Simulation summary

r²SCAN run on Pb6Sn4Se4TeS5 (space group Pm) finished: E_form = -0.54 eV atom⁻¹
LDA run on cubic Mo4CoRh intermetallic (space group F-43m, #216) finished: calculated E_gap = 0.00 eV
HSE06+D3(BJ) run on W3ZrS7Te (space group P3m1) finished: average DOS within approximately ±0.4 eV of the Fermi level = 0.106 states/eV per atom
HSE06 run on monoclinic Cd2Hg3S2Te3 (space group Cm, #8) finished: calculated E_gap = 0.23 eV
MACE-MPA-0 (machine-learned potential) run on Ti2Ir2Zn (space group P4/mbm) finished: second-order elastic constant C44 = 56.75 GPa, Hill-averaged Poisson ratio = 0.396
EAM (force field) run on ZrTa2W8 (space group C2/m) (remark: without LO-TO splitting) finished: highest optical phonon frequency at Γ = 238 1/cm
WC run on tetragonal Pb2FeMoO6 (lead iron molybdenum oxide) (space group I4/m, #87) finished: total magnetic moment per atom = 0.40 μB per atom
PBEsol run on orthorhombic TaFePd4 intermetallic (space group Cmmm, #65) finished: average DOS within approximately ±0.4 eV of the Fermi level = 0.691 states/eV per atom, largest local magnetic moment (spin contribution) = 2.341 Bohr magnetons
r²SCAN run on In3S4 (space group Cmmm) finished: cell volume per atom = 22.8 Å^3/atom; vs expt.: In3S4 (Fd-3m): volume = 22.02 Å³/atom (diffraction)
r²SCAN run on monoclinic Zr2V6SiGe3 (space group C2, #5) finished: total magnetic moment per atom = 0.16 μB per atom
mTASK run on trigonal Mn3Co5Pd2 intermetallic (space group P3m1, #156) finished: average DOS within approximately ±0.2 eV of the Fermi level = 0.654 states/eV per atom, spin polarization near the Fermi level = -58.67 %, largest local magnetic moment (spin contribution) = 4.062 Bohr magnetons
r²SCAN run on rhombohedral HgInAsSe (space group R3m, #160), +3.38% shear strain between [1-100] and [11-20] finished: total energy per atom referenced to zero strain = 2.413 meV atom⁻¹, shear stress σs = 0.799 GPa
HSEsol run on Co2AgCu (space group Pmma) (remark: doubtful: the cells may be in different spin or electronic states, so their differences needn't come from the stated change) finished: total magnetic moment per atom = 0.95 μB per atom
r2SCAN+rVV10 run on monoclinic C7H4Br2O (space group P21/m, #11) finished: calculated E_gap = 1.92 eV
r2SCAN+D3(BJ) run on orthorhombic dichlorodifluoromethane (space group Fdd2, #43) finished: cell volume per atom = 18.8 Å^3/atom
rMS-RPBEl run on orthorhombic In2AlGaP2As2 (space group Ima2, #46) (remark: doubtful: it includes the strain energy of another functional's geometry) finished: relative energy vs. P2 ordering = 6.238 meV atom⁻¹
HSE06 run on BaS (space group P63/mmc) finished: calculated E_gap = 2.85 eV; vs expt.: BaS (Fm-3m): optical gap = 3.88 eV (at an unstated temperature)
PBEsol run on Y2TiMoCSi2 (space group Cm), Cm order with 100% unlike pairs finished: average DOS within approximately ±0.4 eV of the Fermi level = 0.629 states/eV per atom
r²SCAN run on orthorhombic TaMoIr2Co4 intermetallic (space group Amm2, #38) finished: average DOS within approximately ±0.2 eV of the Fermi level = 0.440 states/eV per atom, spin polarization near the Fermi level = -7.36 %, Voigt–Reuss–Hill shear modulus = 140.0 GPa, Young's modulus E in the Hill approximation = 356.2 GPa, largest local magnetic moment (spin contribution) = 1.238 Bohr magnetons, Hill-averaged Poisson ratio = 0.273
PBEsol run on tetragonal Sc2Ti2CdSb (scandium titanium cadmium antimonide) (space group I4mm, #107) finished: average DOS within approximately ±0.2 eV of the Fermi level = 1.579 states/eV per atom, spin polarization near the Fermi level = -4.89 %, largest local magnetic moment (spin contribution) = 0.197 Bohr magnetons
PBEsol run on Mg2PbZnTe4 (space group Pm), +0.5% uniaxial strain along [100] finished: cell volume per atom = 32.9 Å^3/atom
rev-vdW-DF2 run on orthorhombic C3N (space group Cmmm, #65) finished: cell volume per atom = 12.5 Å^3/atom
mBJ run on rhombohedral Rb2InBiCl6 (rubidium indium bismuth chloride) (space group R3, #146) finished: hole effective mass (harmonic mean over directions) = 0.441 m_e
r2SCAN-L run on monoclinic Na2YScTe4 (sodium yttrium scandium telluride) (space group P2/m, #10) (remark: doubtful) finished: electron effective mass = 0.64 m_e
PET-OMAD-S (machine-learned potential) run on Ag2ZnAsSeS3 (space group Cm), Cm order with 50% unlike pairs finished: E_form = -0.19 eV atom⁻¹
PBEsol run on hexagonal MoNi3Co2 intermetallic (space group P-6m2, #187) finished: E_form = 0.12 eV atom⁻¹
AM05 run on tetragonal KBiSe2 (potassium bismuth selenide) (space group P4/mbm, #127) finished: average DOS within approximately ±0.2 eV of the Fermi level = 0.535 states/eV per atom
PBEsol+SOC run on FeCo2Ni (space group P4/mmm) finished: total magnetic moment per atom = 1.60 μB per atom
WC run on monoclinic TaNb2Ni2Al7 intermetallic (space group Cm, #8), +3% uniaxial strain along [010] finished: calculated E_gap = 0.00 eV
r2SCAN+SOC run on trigonal Ti6Y2N (titanium yttrium nitride) (space group P-3m1, #164) (remark: doubtful: the average over energy may be far from the value at the Fermi level itself, and can even change the other way) finished: average DOS within approximately ±0.2 eV of the Fermi level = 1.019 states/eV per atom
r²SCAN run on orthorhombic SrYAuSe3 (strontium yttrium gold selenide) (space group Cmcm, #63) finished: hole effective mass (harmonic mean over directions) = 0.423 m_e
WC run on PbTiAs2O8 (space group C2/m) (remark: doubtful) finished: electron effective mass = 1.16 m_e